* C3Si (No. 156): HSE06@PBE calculated band-gap energy 2.1 eV
* rock-salt lithium hydride, -3.6% equibiaxial strain in (111): PBE+D2 calculated band-gap energy 2.8 eV
* W3NbC4 (P4/mmm): WC calculated band-gap energy 0.0 eV
* CaNa2ZrS4 (No. 7), cell parameters taken from CaCu2ZrS4: HSE calculated band-gap energy 2.3 eV
* rock-salt strontium telluride (No. 225): PBE0@PBE calculated band-gap energy 3.2 eV; vs experiment: smallest direct gap 3.6 eV (optical spectroscopy)
* KNa4AuSb2 (No. 166): GGA-PBEsol calculated band-gap energy 0.4 eV
* Cu2ZnSnSe4 (I-42m), +1.6% biaxial strain in the (001) plane, other dimensions held: HSE calculated band-gap energy 0.5 eV; vs experiment: unstrained Cu2ZnSnSe4 (tetragonal (kesterite or stannite), I-4): band gap 0.95 eV (300 K, spectroscopic ellipsometry)
* InGaSeTe (No. 160): HSE calculated band-gap energy 1.2 eV